DFT results

- Nb2IrPdSi2 in Pmc21, Zn substituting for Si (site 1 of 2), 1 in 8: r²SCAN+SOC (remark: doubtful: it includes the strain energy of another functional's geometry) substitution energy 1.52 eV
- Sn3RuFe2 in Imma: PET-OMat-S (machine-learned potential) energy of formation -0.02 eV per atom
- NiPt8La3 in R-3m: SOGGA density of states within about 0.4 eV of the Fermi level 0.687 states/eV per atom
- Ag7Rh in Fm-3m, neutral Ag vacancy defect (next to 12 Ag), supercell of 32 atoms: HSE06 hybrid DFT density of states within about 0.4 eV of the Fermi level 0.316 states/eV per atom
- AlMn, (100)-oriented film, around 8 Å in thickness, indices relative to the ordered structure's axes, outermost Al exchanged for In: optB86b-vdW+SOC net moment 1.08 μB per atom
- ZrSnSe4, sheet: MVS density of states within about 0.4 eV of the Fermi level 0.093 states/eV per atom
- RuSrPF in P4/nmm, (100) facet, t_film = 14.0 Å: PBEsol+DMFT largest lasting moment of a d shell in the paramagnet 0.123 μB, largest instantaneous moment of a d shell 1.426 μB, mass enhancement of the quasiparticles 1.106
- CaAl2Se4 in Cccm, Zn substituting for Al, 1 in 12: r2SCAN meta-GGA substitution energy 2.19 eV
- ZrHf2S3Se3 in P31m, 2D form, 1 layer thick: r²SCAN+D3(BJ) (remark: doubtful) electron affinity 5.05 eV
- CuPt6Sb in P4/mmm, Rh incorporated on the Pt sublattice (next to 4 Cu and 8 Pt), 1 in every 24 substituted: SOGGA density of states within about 0.4 eV of the Fermi level 0.770 states/eV per atom
- TlYSeTe in P-6m2, (11-20) facet, t_film = 4.2 Å: HSEsol computed smallest direct gap 2.879 eV
- Ga4Co5Cr in P4/mmm: PET-OMat-S (machine-learned potential) (remark: without LO-TO splitting) top optical phonon 256 cm⁻¹
- Al4In2AsSb5 in P1: SCAN computed widest gap near the Fermi level 0.539 eV, computed gap between filled and empty levels 0.539 eV
- In3Ag8 in C2/m: MACE-MPA-0 (machine-learned potential) volume 19.1 Å³ per atom
- RhIr3Si4 in Pm, neutral Si vacancy defect (site 3 of 4), supercell of 32 atoms: HSEsol density of states within about 0.4 eV of the Fermi level 0.292 states/eV per atom
- AuFr4Cl3 in Cmmm, neutral Au vacancy defect, 32-atom supercell, referenced to the pure elements: HSE06 hybrid DFT defect formation energy 0.69 eV
- Ni3Co3IrMo in P-4m2, Al incorporated on the Ni sublattice (next to 4 Co, 4 Ir and 4 Ni), 1 in every 12 substituted: GGA-PBEsol (remark: doubtful) net spin moment of the cell 13.52 μB
- Zn2OSe in I-42d, (110) surface, 5.4 Å film: SG4 ionization potential 5.56 eV
- Ca4PBr5 in C2/m, (010) facet, t_film = 4.2 Å: r²SCAN+SOC ionization potential 4.86 eV
- fluorite PuO2, neutral native O interstitial, supercell of 24 atoms: TM (remark: doubtful) density of states within about 0.4 eV of the Fermi level 0.710 states/eV per atom, spin polarisation near the Fermi level 100 %
- Mo3Nb in Fm-3m: r2SCAN meta-GGA energy of formation -0.09 eV per atom
- HfZnN2 in P3m1, (11-20) facet, t_film = 8.1 Å: r²SCAN+rVV10 electron affinity 2.18 eV
- ThSrBr6 in Pmma, 2D form, 1 layer thick: r²SCAN+D3(BJ) (remark: doubtful) mean electron mass 9.30 electron masses
- TaKO3 in Pm-3m, Ra incorporated on the K sublattice, 1 in every 8 substituted: HSE06 hybrid DFT computed widest gap near the Fermi level 3.541 eV, computed gap between filled and empty levels 0.000 eV [experiment: undoped TaKO3 (perovskite, Pm-3m): band gap = 3.6 eV]
- NiZrSi in I4/mmm, (001) facet, t_film = 19.4 Å: optB86b-vdW density of states within about 0.2 eV of the Fermi level 0.678 states/eV per atom
- ScCr2Te4 in C2/m, (110) surface, 11.3 Å film: r2SCAN meta-GGA density of states within about 0.2 eV of the Fermi level 0.385 states/eV per atom, spin polarisation near the Fermi level 99.99 %, largest spin moment on one atom 3.720 μB
- Ga2AgLiS4 in I-4: GGA-PBEsol bulk modulus 58 GPa
- LaGe5 in Immm, Al incorporated on the Ge sublattice (10-fold site), 1 in every 20 substituted: HSE06 hybrid DFT substitution energy -0.14 eV
- AuCsTe2Se in C2/c: TPSS hole mass (harmonic mean over directions) 0.859 m_e
- La5As4Bi in I4/mmm, (110) facet, t_film = 12.4 Å: HSE06 hybrid DFT (remark: doubtful: it includes the strain energy of another functional's geometry) surface energy 0.53 J/m²
- monoclinic Pt3Si: r2SCAN meta-GGA lattice constant a 7.686 Å, lattice constant b 7.860 Å, lattice constant c 5.388 Å [experiment: a = 7.724, b = 7.767, c = 5.39 Å (on the paper's own axes)]
- BiZnO3 in P-1: r2SCAN meta-GGA lattice constant a 5.495 Å, lattice constant b 5.685 Å, lattice constant c 7.997 Å